Calculated properties

According to r2SCAN, Ag<sub>3</sub>Zn in Pm-3m, no. 221 has a V/N of 16 Å3/atom.
At the GFN1-xTB (tight binding) level, diamond-cubic Ge shows a V/N of 24 Å3/atom. Experimentally, it has a volume of 22.63 Å³/atom (298 K, diffraction).
According to PBEsol, AgCuAl<sub>2</sub> in P6<sub>3</sub>mc, no. 186 has a compression modulus of 114 GPa.
According to PBEsol+SOC, NiIr<sub>2</sub> in P-3m1, no. 164 has a density of states within about 0.2 eV of the Fermi energy of 1.320 states/eV per atom.